DFT results

[transition-state theory on HSE06-D3(BJ)//r2SCAN+rVV10] amorphous SiO2 with 4.1 OH per nm², bis(diethylamino)silane adsorbed, 1.45 nm² cell, gas at 10 Pa (remark: not checked against measurements; one patch of a glass that a learned potential made; the reference surface relaxed to a lower form; the slab has a lower form): log10(θ) at adsorption-desorption equilibrium for the intact molecule, 250 °C, reactions ignored = -4.1
[r2SCAN ΔSCF on r2SCAN+rVV10 geometries] HfO2(-111) (monoclinic, hydroxylated, 2.3 terminal OH nm⁻² + 2.3 bridging OH nm⁻²), surface O atom (bonded to 3 Hf, and to Hf of the adsorbate; 1.3 Å below the adsorbate-free surface's top heavy atom) beside reacted HfCl4 (split into Cl3Hf (on Hf and O) and Cl (on Hf)), 0.76 nm⁻² coverage (remark: its lab check passed, but had no case like this; other products may be lower): EB(O 1s) (adsorbate-free surface E_vac = 0, calibrated to one experimental line) = 535.70 eV, XPS chemical shift of O 1s from the substrate component = 0.50 eV, initial-state term of ΔEB(O 1s) relative to the substrate line = 0.49 eV, ΔBE_final(O 1s) vs. substrate peak = 0.01 eV
[HSE06 ΔSCF on r2SCAN geometries] amorphous mixed oxide of indium, gallium and zinc in the atomic proportions 3:2:1, In atom (neighbours O at 2.06, 2.08, 2.12, 2.54 and 2.54 Å; H at 1.74 Å; nearest metal Zn at 3.03 Å; 1.74 Å from the defect) at interstitial H (charge -1; as H on metal; nearest metals In at 1.7 Å, In at 2.0 Å, Ga at 2.6 Å, Ga at 2.7 Å and Ga at 3.5 Å) (remark: not checked against measurements; a learned potential made the glass; usually not the lowest form at this charge; without the cell's charged background, about 0.2 eV higher per unit of positive charge): ΔBE(In 3d) relative to the In mean in the defect-free film = -0.47 eV
[r2SCAN+rVV10] clean GaP(001)-2×4 with mixed dimers, reaction GaCl(g) → GaCl* (adsorption of a growth species), simulation cell of area 2.36 nm² (remark: a bond of the slab itself opens): shortest bond from the adsorbed Ga to the surface's P = 2.29 Å, shortest bond from the adsorbed Ga to the surface's Ga = 2.40 Å
[PBEsol] fcc Ag, Al_Ag (remark: this method missed its lab check): change in defect formation energy at -1.5% volumetric strain under hydrostatic deformation = -16 meV, change in defect formation energy at +1.5% volumetric strain under hydrostatic deformation = 15 meV, change in defect formation energy at -2% biaxial strain in the (111) plane = -36 meV, change in defect formation energy at +2% biaxial strain in the (111) plane = 20 meV, ΔE^f (σ ∥ [100], ε = -1%) = -2 meV, ΔE^f (σ ∥ [100], ε = +1%) = 0 meV
[r2SCAN] an O vacancy in a stack of monoclinic HfO2(010) between Mo(110) electrodes, 9.6 Å from the electrode's outer plane at interface 2, in the monoclinic HfO2, at a site bonded to 3 Hf, 9.4×10¹³ per cm² (remark: one site in one model; another charge is nearly as low): stable charge state for EF at the electrode Fermi level = 0.00 e, change in the electrode's Bader electron count caused by the defect = 0.01, shortest Hf-Hf distance across the vacancy = 3.29 Å
[transition-state theory on HSE06-D3(BJ)//r2SCAN+rVV10] amorphous Si3N4 with 4.3 NH2 and 4.3 NH per nm², reaction N-H* + Ru(EtCp)2 → N-Ru(EtCp)* + EtCpH (Ru(EtCp)2 = bis(ethylcyclopentadienyl)ruthenium) at a full inhibitor layer of trichloro(propyl)silane (bound by Si(nPr)Cl3 + H* → SiC3H7Cl2* + HCl; 2.6 per nm²), 1.16 nm² cell, gas at 10 Pa (remark: not checked against measurements; a higher saddle may lie on the way; its edge-sharing tetrahedra may be unusually reactive; one patch of a glass that a learned potential made; the slab has a lower form; with estimated vibrations): log10 of the net rate per site in s⁻¹ at 150 °C, ignoring competing reactions = -44.4, log10 of the net rate per site in s⁻¹ at 250 °C, ignoring competing reactions = -36.2, log10 of the net rate per site in s⁻¹ at 350 °C, ignoring competing reactions = -30.6
[r2SCAN-D4//ωB97X-D3(BJ)] gas-phase dissociative ionization e⁻ + TiCp(OH) → Ti(OH)⁺ + Cp + 2 e⁻ (remark: not checked against measurements; an electronic state is unsure): thermodynamic threshold energy at 0 K = 10.82 eV
[PBE0-D3(BJ)] gas-phase reaction SbF3 + H2O → SbF2(OH) + HF: magnitude of the imaginary frequency at the transition state = 534 cm⁻¹, dTS(O-H), breaking bond = 1.138 Å, dTS(Sb-F), breaking bond = 2.256 Å, transition-state F-H bond length (bond being formed) = 1.220 Å, transition-state Sb-O bond length (bond being formed) = 2.090 Å
[r2SCAN] P substituting for Al at the Σ3 (111)[1-10] symmetric tilt grain boundary in CsCl-type RuAl, 1.62 solute atoms per nm²: minimum P–Ru separation = 2.32 Å, net atomic charge of the P solute from Bader analysis = -0.28 e, solute-induced expansion normal to the boundary (relative to the clean boundary) = 0.00 Å
[r2SCAN-D4//ωB97X-D3(BJ)] gas-phase dissociative ionization e⁻ + Mo(iPr)Cl5 → MoCl5⁺ + iPr + 2 e⁻ (remark: not checked against measurements): thermodynamic threshold energy at 0 K = 9.33 eV
[r2SCAN-D4/SMD//B3LYP-D4] aqueous reaction Si(NH2)2NH(SiH2NH) (ring cluster model of silicon nitride) + OH⁻ with Si–N cleavage at Si(NH2)2-NH, associative attack at 1 molar etchant, with 3 more water molecules included explicitly (remark: this method missed its lab check; the change with temperature is unreliable; ωB97M-V's Si-N barriers are far below those from measured etch rates): common logarithm of the transition-state theory (TST) rate per bond per second in 1 molar etchant at 80 °C = 3.6
[LDA] Pca2₁ HfO2 with 3.12% V on cation sites and 1.56% N on anion sites, zero external stress, one special quasi-random Hf31VO63N cell, domain-wall-free switching with interchange of the spacer and polar layers (remark: the same calculation in r2SCAN+rVV10 missed its lab check; real films switch at far lower fields): intrinsic coercive field from the maximum slope of the switching path, forward = 19.9 MV/cm, intrinsic switching field from the maximum slope of the energy path, backward = 18.5 MV/cm
[transition-state theory on ωB97M(2)//PBE0-D3(BJ)] the gas-phase reaction Al(OEt)3 → AlH(OEt)2 + MeCHO (remark: not checked against measurements; the saddle lies below the separated products): base-10 logarithm of the high-pressure limiting rate constant (in s⁻¹) at 200 °C = -5.3, base-10 logarithm of the high-pressure limiting rate constant (in s⁻¹) at 300 °C = -1.9, base-10 logarithm of the high-pressure limiting rate constant (in s⁻¹) at 400 °C = 0.4
[r2SCAN+rVV10] LaF3 in its bulk form in P-3c1, etch reaction LaF3(s) + 2 HCOOH(g) → LaF(HCOO)2(g) + 2 HF(g): overall reaction energy, normalised to the number of atoms removed = 4.31 eV
[r2SCAN+rVV10//rev-vdW-DF2] (201) IrSi surface in No. 62, outer planes as cut: Ir/IrSi/IrSi/Ir at depths of 0.0/0.2/1.2/1.5 Å, axes: 5.6 × 3.3 × 6.3 Å (remark: not checked against measurements): vacuum work function = 4.7 eV [experiment: IrSi (Pnma): work function 5.08 eV (photoemission in UHV)]